Computed values

DFT (PBEsol) gives ordered Mg$_{0.25}$Zn$_{0.75}$O [P$\bar{4}$m2] (on the lattice of CdZn3O4) (remark: without LO-TO splitting) a highest phonon wavenumber at q = 0 (without LO–TO splitting) of 545 1/cm.

DFT (PBEsol) gives CaGeO$_{3}$ (calcium metagermanate) [Cmcm] (remark: without LO-TO splitting) a highest phonon wavenumber at q = 0 (without LO–TO splitting) of 706 1/cm.

Stillinger-Weber (force field) gives Cd$_{5}$SSe$_{5}$Zn [R3] (-1% biaxial strain in the (0001) plane) (remark: without LO-TO splitting) a highest phonon wavenumber at q = 0 (without LO–TO splitting) of 358 1/cm.

PET-OMat-S (machine-learned potential) gives YSc2AlN4 [R-3m] (+1.6% biaxial strain in the (10-10) plane, other dimensions held) (remark: without LO-TO splitting) a highest phonon wavenumber at q = 0 (without LO–TO splitting) of 625 1/cm.

PET-OMat-S (machine-learned potential) predicts that KSbTe$_{2}$ [R$\bar{3}$m] (remark: without LO-TO splitting) has a highest phonon wavenumber at q = 0 (without LO–TO splitting) of 148 1/cm.

DFT (PBEsol) gives Al$_{2}$As$_{2}$InP [Imm2] (at 1 GPa) (remark: without LO-TO splitting) a highest phonon wavenumber at q = 0 (without LO–TO splitting) of 433 1/cm.

HISS gives TaTi$_{5}$ [P$\bar{6}$2m] (remark: without LO-TO splitting) a highest phonon wavenumber at q = 0 (without LO–TO splitting) of 311 1/cm.

PET-OMAD-S (machine-learned potential) predicts that AgCl$_{6}$Na$_{2}$Y [R3] (remark: without LO-TO splitting) has a highest phonon wavenumber at q = 0 (without LO–TO splitting) of 268 1/cm.

DFT (PBEsol) gives K2Ca2BiAs [P4mm] (+0.75% biaxial strain in the (001) plane) (remark: without LO-TO splitting) a highest phonon wavenumber at q = 0 (without LO–TO splitting) of 205 1/cm.

HSE06 hybrid DFT gives AuO$_{2}$Rb$_{5}$Te [P4/mmm] (on the lattice of Rb5AgO2Te) (remark: without LO-TO splitting) a highest phonon wavenumber at q = 0 (without LO–TO splitting) of 577 1/cm.

PET-OMAD-S+D3(BJ) (machine-learned potential) gives Al$_{2}$Te$_{5}$ [Cmc2$_{1}$] (remark: without LO-TO splitting) a highest phonon wavenumber at q = 0 (without LO–TO splitting) of 374 1/cm.

SevenNet-l3i5 (machine-learned potential) predicts that Ag$_{2}$MnSe$_{4}$Sn [I$\bar{4}$2m] (remark: without LO-TO splitting) has a highest phonon wavenumber at q = 0 (without LO–TO splitting) of 207 1/cm.

rVV10 gives AsScSeTe$_{2}$ [R$\bar{3}$m] (remark: without LO-TO splitting) a highest phonon wavenumber at q = 0 (without LO–TO splitting) of 235 1/cm.

MACE-MPA-0 (machine-learned potential) gives ZnTaF6 [P312] (remark: without LO-TO splitting) a highest phonon wavenumber at q = 0 (without LO–TO splitting) of 417 1/cm.

DFT (PBEsol) predicts that CaO$_{3}$Sr$_{2}$ [P$\bar{3}$m1] (+1% biaxial strain in the (0001) plane) (remark: without LO-TO splitting) has a highest phonon wavenumber at q = 0 (without LO–TO splitting) of 457 1/cm.

r2SCAN+rVV10 predicts that CdP2 [P-3m1] (remark: without LO-TO splitting) has a highest phonon wavenumber at q = 0 (without LO–TO splitting) of 543 1/cm. As measured, CdP2 (P43212) has a highest zone-centre phonon of 465.7 cm⁻¹ (single crystal, infrared reflectance).

SevenNet-l3i5 (machine-learned potential) predicts that Ge7Si5C2 [R3m] (remark: without LO-TO splitting) has a highest phonon wavenumber at q = 0 (without LO–TO splitting) of 606 1/cm.

r2SCAN meta-GGA gives thortveitite-type indium germanate [C2/m] (+0.5% biaxial strain in the (001) plane) (remark: without LO-TO splitting) a highest phonon wavenumber at q = 0 (without LO–TO splitting) of 1016 1/cm.

MACE-MPA-0 (machine-learned potential) gives AgBi$_{3}$Se$_{6}$ [P$\bar{1}$] (remark: without LO-TO splitting) a highest phonon wavenumber at q = 0 (without LO–TO splitting) of 193 1/cm.

rVV10 gives Zn2SiGeSe6 [R3] (+1.5% uniaxial strain along [0001]) (remark: without LO-TO splitting) a highest phonon wavenumber at q = 0 (without LO–TO splitting) of 319 1/cm.

PET-MAD-S 1.6 (machine-learned potential) gives Pb2SeTe [Pmm2] (remark: without LO-TO splitting) a highest phonon wavenumber at q = 0 (without LO–TO splitting) of 86 1/cm.

HSE06 hybrid DFT predicts that CaPtSiSn$_{2}$ [I4mm] (remark: without LO-TO splitting) has a highest phonon wavenumber at q = 0 (without LO–TO splitting) of 389 1/cm.

MACE-MPA-0 (machine-learned potential) predicts that AgAu$_{4}$Zr [F$\bar{4}$3m] (remark: without LO-TO splitting) has a highest phonon wavenumber at q = 0 (without LO–TO splitting) of 233 1/cm.

HSE06 hybrid DFT predicts that Al$_{4}$NbNi$_{3}$ [Pm] (remark: without LO-TO splitting) has a highest phonon wavenumber at q = 0 (without LO–TO splitting) of 424 1/cm.

PET-MAD-S 1.6 (machine-learned potential) gives BIn$_{2}$P$_{3}$ [I$\bar{4}$m2] (remark: without LO-TO splitting) a highest phonon wavenumber at q = 0 (without LO–TO splitting) of 619 1/cm.

r2SCAN meta-GGA gives BaPbWO6 [P312] (remark: without LO-TO splitting) a highest phonon wavenumber at q = 0 (without LO–TO splitting) of 765 1/cm.

DFT (PBEsol) gives Ni$_{4}$SnZr [F$\bar{4}$3m] (remark: without LO-TO splitting) a highest phonon wavenumber at q = 0 (without LO–TO splitting) of 356 1/cm.

DFT-LDA predicts that AlLaSSe [Pm] (remark: without LO-TO splitting) has a highest phonon wavenumber at q = 0 (without LO–TO splitting) of 324 1/cm.

HSE06 hybrid DFT gives AuLaO$_{2}$S [P2$_{1}$] (-1.2% biaxial strain in the (001) plane) (remark: without LO-TO splitting) a highest phonon wavenumber at q = 0 (without LO–TO splitting) of 623 1/cm.

r2SCAN meta-GGA predicts that Mg$_{3}$SSe$_{2}$ [Immm] (at 10 GPa) (remark: without LO-TO splitting) has a highest phonon wavenumber at q = 0 (without LO–TO splitting) of 318 1/cm.

MACE-MPA-0+D3(BJ) (machine-learned potential) predicts that ordered Mg$_{0.25}$Zn$_{0.75}$Te [R3m] (remark: without LO-TO splitting) has a highest phonon wavenumber at q = 0 (without LO–TO splitting) of 272 1/cm.

MACE-MPA-0 (machine-learned potential) gives ordered In$_{0.8}$Ga$_{0.2}$P$_{0.6}$Sb$_{0.4}$ [R3m] (at 8 GPa) (remark: without LO-TO splitting) a highest phonon wavenumber at q = 0 (without LO–TO splitting) of 360 1/cm.